DFT results

| Formula | Space group | Case | Functional | Result | observed |
|---|---|---|---|---|---|
| rock-salt CsBr | Fm-3m | - | PBE | calculated band-gap energy 4.31 eV | CsBr (CsCl type, Pm-3m): band gap = 7.3 eV (mostly low-temperature values) |
| ordered Al<sub>0.25</sub>Ga<sub>0.75</sub>N | P3m1 | uniaxially strained by -2.25% along [11-20] | GFN1-xTB (tight binding) | strain energy 2.982 meV atom⁻¹; axial stress under uniaxial loading (tensile positive) -3.318 GPa | - |
| ordered Sn<sub>0.125</sub>Ge<sub>0.25</sub>Si<sub>0.625</sub> | P3m1 | - | GFN1-xTB (tight binding) | D(E) averaged from about 0.2 eV below to about 0.2 eV above E<sub>F</sub> 0.101 states/eV per atom | - |
| Pb<sub>2</sub>CrO<sub>4</sub> | I4<sub>1</sub>/acd | - | PBE+U | largest on-site spin moment 2.670 Bohr magnetons | - |
| δ3-molybdenum mononitride | - | +0.75% biaxial strain parallel to (0001) | rev-vdW-DF2 | D(E) averaged from about 0.4 eV below to about 0.4 eV above E<sub>F</sub> 0.386 states/eV per atom | - |
| tetracobalt nitride | P-43m | - | revTPSS | D(E) averaged from about 0.2 eV below to about 0.2 eV above E<sub>F</sub> 1.121 states/eV per atom; near-E<sub>F</sub> spin polarization -38.52 %; largest on-site spin moment 1.175 Bohr magnetons | Co4N (Pm-3m): ordered moment = 1.43 μB (film, for Co, 300 K, XMCD) |
| SrZn<sub>2</sub>N<sub>2</sub> | P2/m | uniaxially strained by +0.8% along [100] | optB88-vdW | D(E) averaged from about 0.2 eV below to about 0.2 eV above E<sub>F</sub> 0.216 states/eV per atom; strain energy 0.265 meV atom⁻¹; axial stress under uniaxial loading (tensile positive) 0.727 GPa | - |
| Ge4N4OS | Cm | - | LDA | a 5.705 Å; cell length b 9.845 Å; c 5.073 Å; D<sub>calc</sub> 4.600 g/cm^3; mean distance to the closest neighbouring atom 1.837 Å; lattice angle β of the conventional cell 90.74 ° | - |
| ordered Mg<sub>0.6</sub>Zn<sub>0.4</sub>O | R-3m | - | SCAN | orientationally averaged effective hole mass (harmonic average) 1.220 mₑ | - |
| K<sub>2</sub>TaNbO<sub>6</sub> | Fm-3m | at a pressure of 5 GPa | PBEsol | direction-averaged optical dielectric constant 5.811; directionally averaged long-wavelength refractive index 2.411; n<sub>e</sub> − n<sub>o</sub> 0.000 | KTa0.5Nb0.5O3 (alloy): refractive index = 2.275 (film, at 488 nm) |
| Be<sub>12</sub>Ta | I4/mmm | - | PBEsol | average volume per atom 8.6 Å³ per atom | - |
| Cd2ZnSeTe2 | P3m1 | +0.75% biaxial strain in the (0001) plane | PBEsol | orientationally averaged effective hole mass (harmonic average) 0.143 mₑ; strain energy 0.702 meV atom⁻¹; mean biaxial stress (tension positive) 0.614 GPa | - |